{"compound": "Cu2CoI4", "space_group": "Fmm2", "method": "PBEsol", "remark": "doubtful: the gap is so narrow that the bands may be inverted", "electron effective mass m* [m_e]": 1.30}
{"compound": "rhombohedral Mo2CoPtAl8", "space_group": "R3", "system": "under biaxial strain of -3% in the (10-10) plane", "method": "PBEsol", "D(E) averaged from about 0.4 eV below to about 0.4 eV above EF [states/eV per atom]": 0.379, "energy relative to the unstrained structure [meV atom⁻¹]": 24.83, "avg. in-plane stress (+ = tension) [GPa]": -9.180}
{"compound": "tetragonal BaAgTeF", "space_group": "P4/nmm", "system": "keeping the EuAgTeF lattice", "method": "SevenNet-l3i5 (machine-learned potential)", "bulk modulus B0 [GPa]": 68}
{"compound": "tetragonal Hf2FeIr2CoGa2", "space_group": "P-4m2", "method": "HSE06", "calculated VBM–CBM gap [eV]": 0.00}
{"compound": "rhombohedral SbTlF6", "space_group": "R-3", "method": "r2SCAN", "crystallographic density Dx [g/cm^3]": 5.129, "average nearest-neighbor distance [angstrom]": 2.015, "c [angstrom]": 15.88, "average distance from the Sb site to its 6 nearest neighbors [angstrom]": 1.898, "experiment": "c = 7.95 Å (powder X-ray diffraction)"}
{"compound": "orthorhombic C2Cl4N3P", "space_group": "Cmcm", "system": "P = 0.5 GPa", "method": "r²SCAN+D3(BJ)", "mean atomic volume [Å³ per atom]": 18.6}
{"compound": "tetragonal Hf2Fe2Ir2TlGa", "space_group": "P-4m2", "method": "PET-OMat-S (machine-learned potential)", "remark": "without LO-TO splitting", "ω_max(Γ) [cm-1]": 223}
{"compound": "tetragonal Sr2NiO4", "space_group": "I4/mmm", "system": "ferromagnetic order", "method": "sX-LDA", "net magnetic moment μ [Bohr magnetons per atom]": 0.00}
{"compound": "hcp Ru", "space_group": "P63/mmc", "system": "+1.6% biaxial strain in the (0001) plane", "method": "MS-PBEl", "D(E) averaged from about 0.2 eV below to about 0.2 eV above EF [states/eV per atom]": 0.775, "Fermi-surface average of vF [10⁵ m/s]": 6.831, "energy relative to the unstrained structure [meV atom⁻¹]": 14.20, "avg. in-plane stress (+ = tension) [GPa]": 10.46}
{"compound": "MgCd2Hg2Te5", "space_group": "I-4m2", "system": "+1% uniaxial strain along [001]", "method": "PET-MAD-S 1.6 (machine-learned potential)", "mean atomic volume [Å³ per atom]": 35.1}
{"compound": "L21 Cu2MnSn", "system": "↑↑↓↓ spin order", "method": "LDA", "maximum local spin moment [μ_B]": 3.248, "experiment": "Cu2MnSn (Heusler, Fm-3m): ordered moment = 4.1 μB (for Mn)"}
{"compound": "orthorhombic Ta3Au", "space_group": "Cmmm", "system": "P = 8 GPa", "method": "TPSS", "D(E) averaged from about 0.2 eV below to about 0.2 eV above EF [states/eV per atom]": 0.753, "Fermi-surface average of vF [10⁵ m/s]": 4.163}